{"formula": "Ti₂CN", "sg": "P3m1", "case": "uniaxial [0001] strain of +2.4%", "xc": "GFN1-xTB (tight binding)", "energy relative to the unstrained cell [meV/atom]": 5.732, "uniaxial stress, positive in tension [GPa]": 7.546}
{"formula": "ZrRu₂CaO₆", "sg": "R32", "case": "10 GPa", "xc": "DFT-LDA", "magnetic moment [μB per atom]": 0.00}
{"formula": "NbBiO₄", "sg": "P4̄m2", "xc": "MACE-MPA-0 (machine-learned potential)", "remark": "without LO-TO splitting", "highest zone-center phonon [cm⁻¹]": 589, "lab value": "NbBiO4 (Pnna): highest zone-centre phonon = 894 cm⁻¹ (powder, Raman scattering at room temperature)"}
{"formula": "HgMg₃S₂Se₂", "sg": "Cm", "case": "at the lattice parameters of Cd₃HgS₂Se₂", "xc": "DFT (r2SCAN)", "calculated band gap [eV]": 1.53}
{"formula": "Si7C", "sg": "P-43m", "case": "+0.8% biaxial strain in the (111) plane", "xc": "PW91", "density of states within about 0.2 eV of the Fermi level [states/eV per atom]": 0.048}
{"formula": "Mn₂Cu₃Na₈O₁₀", "sg": "Cm", "xc": "DFT (r2SCAN)", "magnetic moment [μB per atom]": 0.48}
{"formula": "Zr₂CaSrO₆", "sg": "P4/mmm", "xc": "DFT-LDA", "formation energy [eV per atom]": -3.55}
{"formula": "GePb₄C", "sg": "Cm", "xc": "DFT (PBEsol)", "volume [Å³ per atom]": 28.6}
{"formula": "Zn₂CdMg₃Se₆", "sg": "P3m1", "case": "applied [11̄00]–[0001] shear of +2.25%", "xc": "DFT (PBE)", "remark": "doubtful", "mean electronic relative permittivity": 5.950, "long-wavelength refractive index (mean over directions)": 2.439}
{"formula": "zinc-blende SiGe", "sg": "F-43m", "xc": "DFT (PBEsol)", "formation energy [eV per atom]": 0.03}
{"formula": "TiSiC₂", "sg": "P6₃mc", "xc": "AM05", "hole mass (harmonic mean over directions) [m_e]": 0.698}
{"formula": "BeHgZn2Te4", "sg": "Pm", "case": "+1.5% biaxial strain in the (001) plane", "xc": "MACE-MPA-0 (machine-learned potential)", "energy relative to the unstrained cell [meV/atom]": 3.301, "mean in-plane stress, positive in tension [GPa]": 1.182}
{"formula": "CuAgGeS₃", "sg": "Cm", "xc": "SevenNet-l3i5 (machine-learned potential)", "remark": "without LO-TO splitting", "highest zone-center phonon [cm⁻¹]": 367}
{"formula": "AlCr₂F₉", "sg": "Cmcm", "xc": "PBE+U", "lattice constant a [Å]": 7.346, "lattice constant b [Å]": 12.47, "lattice constant c [Å]": 7.425}
{"formula": "Mn2SSe", "sg": "P4mm", "xc": "rev-vdW-DF2", "volume [Å³ per atom]": 17.4}
{"formula": "HfW₃Si₅", "sg": "Cm", "xc": "DFT-LDA", "density of states within about 0.2 eV of the Fermi level [states/eV per atom]": 0.376}
{"formula": "In₂ClBr", "sg": "Amm2", "xc": "DFT (PBEsol)", "volume [Å³ per atom]": 28.9}
{"formula": "WMoSe4", "case": "sheet", "xc": "DFT (PBEsol)", "ionization energy [eV]": 5.25}
{"formula": "Ga₄ScYN₆", "sg": "Cm", "case": "+1.6% biaxial strain parallel to (100)", "xc": "DFT (PBEsol)", "volume [Å³ per atom]": 12.9}
{"formula": "NbTaLiAgO₆", "sg": "R3", "xc": "DFT-LDA", "remark": "doubtful: it includes the strain energy of another functional's geometry", "formation energy [eV per atom]": -2.55}
{"formula": "rock-salt SnSb", "sg": "Fm-3m", "case": "+3% biaxial strain in the (001) plane", "xc": "SCAN", "volume [Å³ per atom]": 30.1, "lab value": "unstrained SnSb (Fm-3m): volume = 28.79 Å³/atom (diffraction)"}
{"formula": "InScY₆N₈", "sg": "C2/m", "case": "uniaxial [001] strain of +0.75%", "xc": "DFT (PBE)", "volume [Å³ per atom]": 14.2}
{"formula": "GeSc₂Se₂Te₂", "sg": "I4̄m2", "xc": "DFT (PBEsol)", "remark": "doubtful: the gap is so narrow that the bands may be crossed or inverted", "calculated smallest direct gap [eV]": 0.278}
{"formula": "Li2SrSiO4", "sg": "P3121", "case": "+1.12% shear strain between [11-20] and [1-100]", "xc": "DFT (PBEsol)", "energy relative to the unstrained cell [meV/atom]": 0.246, "shear stress [GPa]": 0.623}